Computed values

We ran PET-MAD-S 1.6 (machine-learned potential) on K₂GeSeTe (P2₁/m, monoclinic) and found that its formation energy from the elements is -0.9 eV per atom. When Mg₂SiGeAs₄ (I-4, tetragonal) is calculated with GLLB-SC, the electron effective mass m* is 0.52 m₀. We ran PBEsol+D3(BJ) on zinc-blende CdTe (F-43m) and found that its calculated Eg is 0.8 eV. When it is measured, the band gap is 1.51 eV (single crystal, 300 K, optical absorption). When BaAu₂Si₂ (Fmmm, orthorhombic) is calculated with HSEsol, the calculated Eg is 0.0 eV.